CaGeO3 perovskite [Pnma] by PBEsol, Reuss's bound at 300 K, on the crystal relaxed again in that -> bulk modulus 174 GPa [measured: bulk modulus = 198 GPa (perovskite, isotropic aggregate)]
tetragonal Pb₂CsBr₅ by optB88-vdW, Reuss's bound, as under hydrostatic pressure -> bulk modulus 17 GPa [measured: bulk modulus = 11.5 GPa (tetragonal layered, high-pressure diffraction)]
NH4Cl [P-43m] by revTPSS -> bulk modulus 23 GPa [measured: NH4Cl (solid, Pm-3m): bulk modulus = 18.5 GPa (single crystal, 290 K, single-crystal elastic constants)]
Al₂Ca₃Si₃O₁₂ [Ia-3d, No. 230] by vdW-DF3-opt2 -> bulk modulus 163 GPa [measured: bulk modulus = 166.6 GPa (grossular garnet, 300 K, isothermal)]
antifluorite Be₂C by r²SCAN+D4 -> bulk modulus 209 GPa
α-Mg3Bi2 [P-3m1] by OFR2 -> bulk modulus 41 GPa [measured: bulk modulus = 37 GPa (trigonal CaAl2Si2-type, 300 K, equation of state fit to powder XRD)]
scheelite-type BaWO4 [I41/a] by RPBE, under hydrostatic pressure -> bulk modulus 46 GPa [measured: bulk modulus = 57 GPa (scheelite, powder x-ray diffraction under pressure)]
rock-salt YbS [Fm-3m] by LAK -> bulk modulus 68 GPa [measured: bulk modulus = 72 GPa (298 K)]
rock-salt SrSe [Fm-3m] by revTPSS -> bulk modulus 43 GPa [measured: bulk modulus = 45.2 GPa (powder)]
CuCrO2 [R-3m] by revPBE, Reuss's bound, as under hydrostatic pressure -> bulk modulus 128 GPa [measured: bulk modulus = 156 GPa (delafossite, powder, 298 K, 3rd-order Birch-Murnaghan fit, high-pressure XRD)]
V [Im-3m] by r²SCAN+D3 -> bulk modulus 201 GPa [measured: bulk modulus = 156 GPa (polycrystal, 298 K)]
CoCO3 [R-3c] by LAK -> bulk modulus 132 GPa [measured: bulk modulus = 125 GPa]
neighborite (MgNaF₃) by DFT (LDA) -> bulk modulus 85 GPa [measured: bulk modulus = 75.7 GPa (orthorhombic perovskite, 298 K, adiabatic, isotropic average)]
HoPO4 [I41/amd] by vdW-DF2 -> bulk modulus 137 GPa [measured: bulk modulus = 152 GPa (zircon, single crystal, 300 K, high-pressure single-crystal XRD)]
C15 V₂Hf [Fd-3m, No. 227] by vdW-DF3-opt2 -> bulk modulus 153 GPa [measured: bulk modulus = 117 GPa (sound velocity)]
Cr3Si [Pm-3n] by optB86b-vdW -> bulk modulus 256 GPa